Formula, Space group, Method, Remark, Formation energy from the elements [eV/atom], experimental value
Fe₂CoNiB₄, Pm, GGA-PBEsol, -, -0.4, -
ordered Hf₀.₅Ti₀.₅O₂, P2/c, MACE-MPA-0+D3(BJ) (machine-learned potential), doubtful: it relaxed to a cell whose proportions differ from the given one's by over 8%, -3.5, "HfTiO4 (orthorhombic alpha-PbO2 type, disordered, Pbcn): formation enthalpy -2034 kJ/mol (powder, 298 K, oxide-melt solution calorimetry with tabulated oxide enthalpies)"
K4CdAsP, R3m, r²SCAN, -, -0.5, -
ordered Cd₀.₄Hg₀.₆Se₀.₄Te₀.₆, Cm, MACE-MPA-0 (machine-learned potential), -, -0.3, -
Fe5CuPd2N2, I4/mmm, GGA-PBE, -, -0.1, -
Ta2VC3, C2/c, GGA-PBEsol, -, -0.6, -
ordered TiW₀.₅Mo₀.₅Si₂, Pmm2, GGA-PBE, -, -0.3, -
ordered In₀.₂₅Sc₀.₁₂₅Ga₀.₁₂₅Al₀.₅N, Cm, GGA-PBE, -, -0.8, -